At the LDA level, cubic Zr₂Rh₆B [#225] shows an average volume per atom of 14 Å^3/atom. According to PBEsol, tetragonal Ag₂Ru₅ [#139] has an average volume per atom of 14 Å^3/atom. At the PBEsol level, Ga3P2As [C222] shows an average volume per atom of 21 Å^3/atom. At the PET-OMat-S (machine-learned potential) level, orthorhombic ZrNb₂ [#69] shows an average volume per atom of 20 Å^3/atom. At the PET-MAD-S 1.6+D3(BJ) (machine-learned potential) level, monoclinic HfPtS₂Se₂ [#8] shows an average volume per atom of 22 Å^3/atom. At the MS-B86bl level, L12 Fe₃Ga shows an average volume per atom of 12 Å^3/atom. Measurements on Fe3Ga (Pm-3m) find a volume of 12.67 Å³/atom (diffraction). At the TM level, rocksalt titanium carbide [#225] (+1.5% uniaxial strain along [001]) shows an average volume per atom of 10 Å^3/atom. Experimentally, unstrained TiC (Fm-3m) has a volume of 10.13 Å³/atom (diffraction). At the PET-OMat-S (machine-learned potential) level, L12 PtNi₃ [#221] (-1% biaxial strain in the (110) plane) shows an average volume per atom of 12 Å^3/atom. At the r2SCAN+D3(BJ) level, monoclinic HfZr₂S₃Te₃ [#8] shows an average volume per atom of 27 Å^3/atom. At the vdW-DF-cx level, monoclinic nickel diphosphide [#15] (-1.5% biaxial strain in the (010) plane) shows an average volume per atom of 14 Å^3/atom. Experiment gives unstrained NiP2 (C2/c) a volume of 14.50 Å³/atom (diffraction). According to r2SCAN+D3(BJ), tetragonal indium monoselenide [#139] has an average volume per atom of 25 Å^3/atom. According to PBEsol, V2Cr3 [I4/mmm] (+0.5% biaxial strain in the (110) plane) has an average volume per atom of 12 Å^3/atom. At the N12 level, antiperovskite Sr₃SnO shows an average volume per atom of 27 Å^3/atom. At the MACE-MPA-0 (machine-learned potential) level, trigonal GaAl₂N₃ [#164] (+1% uniaxial strain along [11-20]) shows an average volume per atom of 9 Å^3/atom. At the PET-MAD-S 1.6 (machine-learned potential) level, tetragonal NiCuIn₄ [#123] shows an average volume per atom of 20 Å^3/atom. At the PET-OMat-S+D3(BJ) (machine-learned potential) level, monoclinic K₂Li₄LaAcAs₄ [#12] (+1% biaxial strain in the (001) plane) shows an average volume per atom of 24 Å^3/atom. At the PET-OMAD-S (machine-learned potential) level, trigonal ordered Hf₀.₅Zr₀.₂₅Ti₀.₂₅N [#156] shows an average volume per atom of 11 Å^3/atom. At the PBEsol level, orthorhombic Ta₃Rh₅ [#65] (+0.8% biaxial strain in the (001) plane) shows an average volume per atom of 15 Å^3/atom. According to LDA, δ-tungsten mononitride has an average volume per atom of 10 Å^3/atom. As measured, WN (P-6m2) has a volume of 10.23 Å³/atom (diffraction). According to LDA, Pt2CuAl2 [P3m1] has an average volume per atom of 15 Å^3/atom. According to r²SCAN, orthorhombic silicon carbide [#24] (+0.5% biaxial strain in the (001) plane) has an average volume per atom of 11 Å^3/atom. Measurements on unstrained SiC (24-layer polytype, R3m) find a volume of 10.37 Å³/atom (diffraction). According to HSE06, rhombohedral InAl₄N₂P₃ [#160] (+2% biaxial strain in the (10-10) plane) has an average volume per atom of 18 Å^3/atom. According to HSE06, tetragonal SbAsO₄ [#109] has an average volume per atom of 12 Å^3/atom. Experiment gives SbAsO4 (P21/m) a volume of 14.65 Å³/atom (diffraction). According to PBEsol, trigonal CoPdSn₂ [#164] has an average volume per atom of 18 Å^3/atom.